crystal  symmetry  case  theory  volume per atom [Å³/atom]  expt.
tetragonal Zn2Cd2S2SeTe  P-4  superlattice with a 2 + 2 repeat  r²SCAN  25  -
HfMn2AsP  P4/mmm  1 + 1 superlattice  GGA-PBEsol  14  -
cubic BaZrO3  Pm-3m  -  PET-OMat-S (machine-learned potential)  15  volume = 14.73 Å³/atom (diffraction)
orthorhombic YNi2SiGe  Pma2  superlattice with a 2 + 2 repeat  r²SCAN  15  -
tetragonal Ta6AgAu  P4/mmm  superlattice with a 1 + 1 repeat  GGA-PBEsol  17  -
triclinic Bi2TaNbO8  P-1  superlattice with a 2 + 2 repeat  GGA-PBEsol  13  -
triclinic Rb2TeSeS4  P1  -  r²SCAN  32  -
BaSrO2  P-6m2  1 + 1 superlattice  PET-OMAD-S (machine-learned potential)  18  -
cubic LaScAl4  F-43m  superlattice with a 1 + 1 repeat  SevenNet-0 (machine-learned potential)  20  -
LiTlBr4  C2/m  -  HSE06+D3(BJ)  27  -
Hf2Ru  P4/mmm  -  GGA-PBEsol  18  -
monoclinic Mo2NiPt  P2/m  superlattice with a 2 + 2 repeat  r²SCAN  14  -
orthorhombic BaSrCu2Si4  Amm2  superlattice with a 1 + 1 repeat  r2SCAN+D4  20  -
hexagonal YInO3  P63/mmc  -  r²SCAN  14  YInO3 (P63cm): volume = 13.86 Å³/atom (diffraction)
orthorhombic WPt2Co  Ama2  -  GGA-PBEsol  14  -
cubic Cu3AsS4  P-43m  -  r²SCAN  18  Cu3AsS4 (Pmn21): volume = 18.37 Å³/atom (diffraction)